In experiments on RhSc (Pm-3m), the formation enthalpy is -189 kJ/mol. Calculations on B2 RhSc (No. 221) with rVV10 yield a heat of formation of -1.0 eV/atom. Experiment gives ZnLiP (F-43m) a volume of 16.08 Å³/atom (diffraction). Calculations on half-Heusler ZnLiP with r²SCAN yield a volume per atom of 15 Å3/atom. Measurements on Ga2O3 (C2/m) find a band gap of 4.6 eV (beta, monoclinic, powder, 300 K, diffuse reflectance). With PBE, we obtain for β-Ga2O3 (C2/m) a computed bandgap of 2.0 eV. Measurements on LaBr3 (P63/m) find a formation enthalpy of -907.09 kJ/mol (298 K). Calculations on hexagonal LaBr3 (No. 176) with PBE+D3 yield a heat of formation of -2.0 eV/atom. Calculations on Mo10K3O30 (No. 12) with r²SCAN yield an atomization energy per atom of 5.51 eV/atom. Experiment gives SnCs2I6 (Fm-3m) a volume of 43.67 Å³/atom (293 K, diffraction). Calculations on vacancy-ordered double perovskite SnCs2I6 with HSE06 yield a volume per atom of 47 Å3/atom. With r²SCAN, we obtain for CdCl2-type CoCl2 (remark: in its own antiferromagnetic order) a magnetic moment per atom of 0.0 Bohr magnetons per atom. Calculations on CsGeB3O7 (No. 33) with RPBE yield a heat of formation of -2.1 eV/atom.